## Tl4GeS4 (space group Cc)
r2SCAN results
formation energy: -0.51 eV/atom

## Ca₃Ir₄Si₄ (space group I4̄3m, #217)
r2SCAN results
formation energy: -0.97 eV/atom

## BiIn₂₈Ga₃O₄₈ (space group P1̄, #2), (111̄) surface plane
r2SCAN results
surface energy: 0.97 J/m2

## PdW₂₃N₄₈ (space group C222, #21)
r2SCAN results
formation energy: -0.17 eV/atom

## La₁₆IrSi₁₁ (space group P4̄, #81)
r2SCAN results
formation energy: -0.75 eV/atom

## Nb₂₇O (space group I4/mmm, #139), no spin
r2SCAN results
density: 8.49 g/cm³
cohesive energy: 6.46 eV/atom
states at Fermi level: 1.148 per eV per atom

## As₄Se₄ (space group P2₁/c, #14)
DD-RSH-CAM with spin-orbit coupling results
computed band gap: 1.96 eV
experiment: As4Se4 (amorphous): optical gap 2.0 eV (approximate)

## Ta₂AlC MAX phase
PBEsol results
formation energy: -0.58 eV/atom

## B35 CoSn, (101̄0) surface plane, no spin
PBEsol results
surface energy: 1.50 J/m2

## SrGa12O19 (space group P63/mmc)
r2SCAN results
bulk modulus: 197 GPa

## La₂Pd₂In (space group P4/mbm, #127)
r2SCAN results
bulk modulus: 75 GPa
experiment: bulk modulus 48 GPa (linear compressibilities under hydrostatic pressure)

## wurtz-stannite AgCd₂GaS₄
r2SCAN+rVV10 results
formation energy: -0.70 eV/atom

## Na₃BN₂ (space group P2₁/c, #14), (110) surface plane
r2SCAN+rVV10 results
surface energy: 0.67 J/m2

## Mg₂ZrO₄ (space group P4₁22, #91)
HSE06 results
computed least direct gap: 6.38 eV
density: 4.11 g/cm³
energy above competing phases: 50 meV/atom

## Ni₃Pd₄ (space group C2/m, #12)
OFR2 results
formation energy: 0.04 eV/atom

## DyNi₅P₂ (space group Immm, #71)
r2SCAN results
remark: 4f moments left out; the magnetic order is undecided
largest atomic moment: 0.24 μB
magnetisation: 0.09 T
size of the spin polarisation at Fermi level: 22 %
lead of parallel spins over the best other order: 1 meV per magnetic atom

## Ti₄SnC₃ (space group P6₃/mmc, #194)
r2SCAN results
magnetic moment: 0.00 μB/atom

## In2Si2O7 (space group C2/m)
r2SCAN+rVV10 results
shear modulus: 69 GPa
Young's modulus: 183 GPa

## Ca2AlO3Br (space group P4/nmm)
r2SCAN results
shear modulus: 33 GPa
Young's modulus: 79 GPa

## L10 PdHg
LDA results
shear modulus: 46 GPa
Young's modulus: 127 GPa

## Sr6ZrO8 (space group Fm-3m)
HSE06 results
computed least direct gap: 5.32 eV
computed band gap with spin-orbit coupling: 5.29 eV

## W₆Fe₇ (space group R3̄m, #166), (0001) surface plane
RPBE results
adsorption energy of whole H2O in RPBE: -0.66 eV

## Mg₂SnGeN₄ (space group Pmn2₁, #31), Al in an interstitial position
the study of a defect (r2SCAN, against HSE06's band edges, with one trapped carrier's self-interaction removed) results
defect's formation energy in mid-gap, under the growth that favours it: 4.36 eV
interstitial's formation energy in mid-gap, from its element: 1.45 eV

## K₃Ta(O₂)₄ (space group I4̄2m, #121)
PBEsol results
volume: 15.0 Å³/atom